formula; symmetry; method; result; experiment
FeOCl-type titanium nitride bromide; -; r²SCAN+rVV10; "hole effective mass along a 0.21 m0; effective hole mass parallel to b 0.35 m0"; -
tetragonal Rh5Ir4Zn; P4/mmm; DFT-r2SCAN; product of resistivity and electron mean free path along the least favourable axis 10.2 ×10⁻¹⁶ Ω m²; -
monoclinic TaNi2S3; P2_1/m; r²SCAN+rVV10; "elastic constant C11 49.7 GPa; elastic constant C12 32.5 GPa; elastic constant C13 38.6 GPa; elastic constant C22 143 GPa; elastic constant C23 55.3 GPa; elastic constant C33 124 GPa"; -
triclinic C14H18N2O; P-1; r²SCAN+rVV10; "average Bader charge of C 0.15 e; average Bader charge of H 0.05 e; average Bader charge of O -1.24 e; average Bader charge of N -0.84 e"; -
YFeAl3; Pnma; DFT-r2SCAN; "logarithmic volume derivative of the magnetic moment 1.42; bulk modulus 87.6 GPa"; -
trigonal SrPtPoO6; P312; DFT-r2SCAN; theoretical energy gap 1.30 eV; -
Ca3Ag2In7; R-3m; DFT-r2SCAN; density of states at the Fermi energy 0.36 per eV per atom; -
Sr2Mg3Ga; R-3m; DFT-r2SCAN; "n(Ga 4s) per atom summed over filled states 1.8; occupied Ga 4s band center relative to the Fermi level -5.73 eV; n(Ga 4p) per atom summed over filled states 3.4; occupied Ga 4p band center relative to the Fermi level -1.64 eV"; -
K2LiOCl; P4/mmm; DFT-r2SCAN; "m_e* (∥ ab) 0.46 m0; electron mass parallel to the c-axis 0.52 m0"; -
tetragonal LaZn4; I4/mmm; DFT-r2SCAN; volume 19.4 Å³ per atom; LaZn4 (Cmcm): volume = 20.01 Å³/atom (296 K, diffraction)
tetragonal Nb2NiAu; P4/mmm; DFT-r2SCAN; "Ni quadrupolar coupling magnitude 11.4 MHz; highest nuclear quadrupole resonance frequency of nickel 5.68 MHz"; -
monoclinic Ca3Ga2Sn4; C2/m; DFT-r2SCAN; "unscreened Drude ħω_p 2.29 eV; minimum Drude plasma frequency over polarization directions 1.32 eV; lowest plasmon energy 12.70 eV; solar absorptance of an opaque sample 46 %; visible light transmittance of a 10 nm film 17 %; hyperbolic bandwidth 0.00 eV"; -
hexagonal Y3Sc2Sn3; P6_3/mcm; DFT-r2SCAN; volume 26.3 Å³ per atom; -
Y2CrZnAs2O2; P-4m2; DFT-r2SCAN; "logarithmic volume derivative of the magnetic moment 0.14; bulk modulus 82.4 GPa"; -
rhombohedral Rb3NpPu3S8; R-3m; r²SCAN+rVV10 shifted to the HSE06 gap; "zero-frequency electronic refractive index 2.24; ε_∞ 5.00; index of refraction at 589 nm 2.66; static electronic birefringence 0.345; Δn(589 nm) 0.836; E_onset (direct absorption, α = 1/μm) 2.07 eV"; -
triclinic BaCaLaBiO6; P-1; DFT-r2SCAN; volume 16.0 Å³ per atom; -
KZr(HPO4)(PO4); P2/c; DFT-r2SCAN; "n(P 3p) per atom summed over filled states 1.0; DOS-weighted average of E − E_VBM over occupied P 3p states -4.93 eV; n(O 2p) per atom summed over filled states 5.0; DOS-weighted average of E − E_VBM over occupied O 2p states -2.65 eV"; -
SrNbO3; R-3c; DFT-r2SCAN; "wavelength of the reflectance dip 500 nm; R at the reflectance dip 0.0 %"; -
LiAlSi; F-43m; DFT-r2SCAN; "bulk modulus divided by modulus of rigidity 1.10; v_l 8.66 km s⁻¹; transverse speed of sound 5.55 km s⁻¹; average elastic wave velocity v_m 6.10 km s⁻¹; θ_Debye 702 K; minimum lattice thermal conductivity 1.6 W m⁻¹ K⁻¹"; -
rhombohedral Mg4Ni5Sn6; R3m; DFT-r2SCAN; compression modulus 89 GPa; -
tetragonal Sr8PdBi5; I-4; r²SCAN+rVV10; "n(Pd 4d) per atom summed over filled states 9.8; occupied Pd 4d band center relative to the Fermi level -1.66 eV; n(Bi 6s) per atom summed over filled states 1.8; occupied Bi 6s band center relative to the Fermi level -9.71 eV; n(Bi 6p) per atom summed over filled states 4.8; occupied Bi 6p band center relative to the Fermi level -1.08 eV"; -
Ag2Mn2AlS6; C2/m; DFT-r2SCAN; total magnetic moment per atom 0.64 μ_B/atom; -
Ni14RhAu; Amm2; DFT-r2SCAN; formation energy per atom 0.07 eV/atom; -
monoclinic CrZn2Al8; C2/m; DFT-r2SCAN; "shortest Zn–Al distance 2.73 Å; nearest-neighbour Al–Al distance 2.75 Å; shortest Cr–Al distance 2.75 Å"; -
tetragonal RhZn8; I4/mmm; DFT-r2SCAN; formation energy per atom -0.15 eV/atom; -
monoclinic La3Co2Ni4; C2/m; DFT-r2SCAN; "elastic constant C11 117 GPa; elastic constant C12 63.9 GPa; elastic constant C13 66.8 GPa; elastic constant C22 155 GPa; elastic constant C23 69.4 GPa; elastic constant C33 119 GPa"; -
Hf3TiSi4; Pm; DFT-r2SCAN; compression modulus 157 GPa; -
monoclinic Rb5ClF4; C2/m; r²SCAN+rVV10; "V_zz(Cl) 1.13 ×10²¹ V/m²; asymmetry parameter η of the Cl EFG tensor 0.62; Cl quadrupolar coupling magnitude 2.23 MHz; highest nuclear quadrupole resonance frequency of chlorine 1.18 MHz"; -
monoclinic K2Hg3Br8; C2/m; r²SCAN + SOC; "hole-band spin splitting 0.00 meV; spin-splitting coefficient α_VB 0.00 eV Å; spin splitting Δ_CB 0.00 meV; coefficient α of the linear-in-k spin splitting in the conduction band 0.00 eV Å"; -
orthorhombic TiBrCl; Pmn2_1; r²SCAN+U+rVV10; "hole effective mass along a 8.1 m0; effective hole mass parallel to b 11 m0"; -
tetragonal PrRhGe3; I4mm; DFT-r2SCAN; "shear modulus 48.5 GPa; Young's modulus 127 GPa; ν 0.30; mass per unit volume 7.82 g/cm3; bulk modulus 107 GPa; A_U 0.03"; -
TbB4; P4/mbm; DFT-r2SCAN; "average Bader charge of Tb 1.69 e; average Bader charge of B -0.42 e"; -